Computed values

* La2CdMoO6 (space group #148), -3% biaxial strain parallel to (0001), zero out-of-plane strain: MACE-MPA-0 (machine-learned potential) energy relative to the unstrained cell 27.87 meV/atom, mean in-plane stress, positive in tension -11.27 GPa
* Nb3Pt2Al7 (space group #69): PET-OMat-S (machine-learned potential) formation energy -0.4 eV per atom
* Mo3ReS4Se4 (space group Pm), -2.4% biaxial strain in the (001) plane: r2SCAN+D3(BJ) lattice constant a 5.464 Å, lattice constant b 3.146 Å, lattice constant c 12.88 Å, density 6.890 g/cm³, mean distance to the nearest neighbour 2.420 Å, shortest distance from Mo to its first shell of neighbours 2.380 Å
* LaCr4Si2 (space group Pnnm): DFT (PBE) computed gap between filled and empty bands at the mesh's k-points, which can be wider than the band gap (0 if under 0.1 eV) 0.00 eV
* Ta2MoGa (space group #225): r2SCAN meta-GGA volume 17 Å³ per atom
* β-MoSi2 (space group #180): DFT (PBEsol) shear modulus (Hill average) 158.8 GPa, Young's modulus (Hill average) 384.5 GPa, elastic constant C11 435.7 GPa, elastic constant C12 80.91 GPa, elastic constant C13 130.1 GPa, elastic constant C33 443.1 GPa; vs expt.: MoSi2 (I4/mmm): Young's modulus = 407 GPa (ceramic, sintered); MoSi2 (tetragonal, I4/mmm): shear modulus = 164.8 GPa (about 95% dense, 5.991 g/cc)
* MnP-type FeP, ε_biax = -2% in the (010) plane: PET-OMat-S (machine-learned potential) energy relative to the unstrained cell 9.322 meV/atom, mean in-plane stress, positive in tension -5.660 GPa
* MnFe2Pt2Ni7 (space group Pmmm): DFT (PBE) longest distance from Ni to its first shell of neighbours 2.651 Å
* Cs2AgGaF6 (space group #225): DFT (PBE) lowest optical phonon at the zone centre (negative if imaginary) 68.21 cm⁻¹
* IrTe2 (space group #12), ε_biax = +1% in the (001) plane: r2SCAN meta-GGA longest distance from Te to its first shell of neighbours 2.970 Å, strain normal to the (001) plane -1.127 %
* Si3Ge2Sn (space group #156), under uniaxial strain of -0.5% in the [0001] direction: CHGNet 0.3.0 (machine-learned potential) volume 24 Å³ per atom
* ordered PbS0.5Se0.5 (space group #38): DFT (PBE) (remark: doubtful: it includes the strain energy of another functional's geometry) formation energy -0.5 eV per atom
* TaAsCl, sheet, +0.8% uniaxial strain along a shortest lattice vector: WC (remark: doubtful: the cells may differ in a second way, such as a distortion that only some of them made, so their differences needn't come from the stated change) density of states within about 0.2 eV of the Fermi level 0.446 states/eV per atom
* PbCdSe2 (space group #160): revPBE electron effective mass 0.25 electron masses
* ordered Al0.5In1.5O3 (space group #155), R3 ordered phase, 38% dissimilar pairs: r2SCAN meta-GGA formation energy -2.2 eV per atom
* NiSbTe4 (space group #10): DFT (PBE) volume 28 Å³ per atom
* Bi2O2Se (space group I4/mmm), -0.8% uniaxial strain along [001]: DFT (PBEsol) lattice constant a 3.880 Å, lattice constant c 12.05 Å, density 9.680 g/cm³, mean distance to the nearest neighbour 2.502 Å, shortest distance from Bi to its first shell of neighbours 2.314 Å, longest distance from Bi to its first shell of neighbours 2.314 Å; vs expt.: unstrained Bi2O2Se (tetragonal layered, I4/mmm): a = 3.88, c = 12.16 Å
* ordered Sn0.6Ge0.4 (space group #127): PET-OMat-S (machine-learned potential) bulk modulus 49 GPa
* Ga2AlAs2Sb (space group #156), under uniaxial strain of +1.5% in the [11-20] direction: DFT-LDA computed band gap 0.0 eV
* Na5Pb2O6 (space group #162): DFT-LDA formation energy -1.4 eV per atom
* ordered ZnS0.5Se0.5 (space group #115), ε_biax = +1% in the (001) plane: DFT (PBE) energy relative to the unstrained cell 0.922 meV/atom, mean in-plane stress, positive in tension 0.793 GPa
* LiAuS (space group #194): PBE+D3(BJ) (remark: doubtful: it relaxed to a cell whose proportions differ from the given one's by over 8%) volume 17 Å³ per atom; vs expt.: LiAuS (Fddd): volume = 18.69 Å³/atom (153 K, diffraction)
* Sr2PbTiO6 (space group #123): DFT (PBEsol) volume 13 Å³ per atom
* MoTe2, sheet: DFT (PBEsol) computed band gap 1.2 eV